DFT results

Ti-Mo-Pt compound Ti3Mo2Pt (P4/mmm, tetragonal), at a pressure of 6 GPa / TM / volume: 15.1 Å³/atom
MnGa2S3O (P1, triclinic) / r2SCAN / volume: 19.7 Å³/atom
Hf-Fe-Ni compound Hf3Fe2Ni (P4/mmm, tetragonal) / MACE-MPA-0 (machine-learned potential) / volume: 15.6 Å³/atom
WSnO4 (Pnna), +1.5% biaxial strain in the (001) plane / PBEsol / volume: 13.8 Å³/atom; vs experiment: unstrained WSnO4 (Pnna): volume = 13.65 Å³/atom (diffraction)